- MoWTa (space group Fmm2), ε_biax = -3% in the (001) plane: PBE theoretical band gap 0.00 eV
- Pd2TiTe4Se2 (space group P3m1): r2SCAN+rVV10 theoretical band gap 0.00 eV
- Ga3VNd (space group P6_3/mmc): PBE unit-cell parameter a 6.326 Å, lattice parameter c 5.629 Å
- VZrC2 (space group P4/mmm), ε_biax = +3% in the (001) plane: PBEsol unit-cell parameter a 3.238 Å, lattice parameter c 4.327 Å, mass density 6.083 g/cc, average nearest-neighbor distance 2.163 Å, shortest center-to-vertex distance in the V coordination polyhedron 2.163 Å, maximum first-shell V–neighbour separation r_max 2.290 Å
- PtRu3 (space group Pmm2): PBE near-Fermi-level density of states (DOS, window half-width ≈ 0.2 eV) 1.072 states/eV per atom, average vF 3.879 10⁵ m/s
- VCrO3 (space group R32), ε_biax = +1% in the (0001) plane: PBE unit-cell parameter a 4.973 Å, lattice parameter c 13.96 Å, mass density 5.032 g/cc, average nearest-neighbor distance 1.976 Å, shortest center-to-vertex distance in the O coordination polyhedron 1.973 Å, maximum first-shell O–neighbour separation r_max 2.052 Å
- CsK3Hg4Sb4 (space group P2/m), +3% uniaxial strain along [100]: PBE atomic volume 38.5 Å3/atom
- ScGaN2 (space group P3m1): HSEsol theoretical lowest direct band-gap energy E_dir 3.269 eV
- tungsten disulphide, two-dimensional (2D) nanosheet, biaxial in-plane strain ε = +1%: PBEsol electron effective mass 0.29 m_e
- Ni6GeSi2 (space group P-62m): MACE-MPA-0 (machine-learned potential) elastic constant C44 100.2 GPa, ν (Hill average) 0.327, polycrystalline longitudinal elastic wave velocity vl 6.124 km s⁻¹, S-wave velocity of the polycrystalline material 3.108 km s⁻¹, Debye temperature from elastic constants 462.1 K
- PdCo3Si4 (space group R3), at 4 GPa: PET-MAD-S 1.6 (machine-learned potential) atomic volume 11.2 Å3/atom
- Sn2CGe (space group R3m), ε_biax = -1% in the (10-10) plane: LDA atomic volume 21.5 Å3/atom
- ZrWN2 (space group P-6m2): r²SCAN near-Fermi-level density of states (DOS, window half-width ≈ 0.2 eV) 0.386 states/eV per atom, average vF 5.981 10⁵ m/s
- NiCoFe2 (space group Pmmm), -1% uniaxial strain parallel to [010]: LDA net spin moment 1.17 μ_B/atom
- Zr2SrPbO6 (space group Cmmm): PBE0@PBE theoretical lowest direct band-gap energy E_dir 5.039 eV
- NaSbSTe (space group Pmm2), at 4 GPa: CHGNet 0.3.0 (machine-learned potential) atomic volume 24.1 Å3/atom
- Al2PSb (space group P-4m2): SevenNet-l3i5 (machine-learned potential) G_VRH 29.63 GPa, Young's modulus E in the Hill approximation 76.66 GPa, elastic constant C11 102.6 GPa, elastic constant C12 35.25 GPa, elastic constant C13 47.48 GPa, elastic constant C33 91.32 GPa
- low quartz (silicon dioxide), ε_biax = +0.75% in the (11-20) plane: PBE+D3(BJ) atomic volume 12.5 Å3/atom; vs expt.: unstrained SiO2 (P3221): volume = 12.54 Å³/atom (diffraction)
- WSMoO9 (space group P2/m): PET-OMat-S (machine-learned potential) atomic volume 13.5 Å3/atom
- Al4P3As (space group I-42m), ε_biax = -1% in the (001) plane: PBEsol theoretical lowest direct band-gap energy E_dir 1.415 eV
- Mg2AsI (space group P3m1): PBE atomic volume 27.3 Å3/atom
- Li3RuC4 (space group Immm): PBEsol ΔEf 0.20 eV per atom
- PbCu2O2 (space group C2/c), ε_biax = -0.75% in the (010) plane: r²SCAN strain energy 0.558 meV atom⁻¹, direction-averaged in-plane stress σip (positive for tension) -0.681 GPa
- Ge3Si3N8 (space group Pm): PBE theoretical band gap 3.40 eV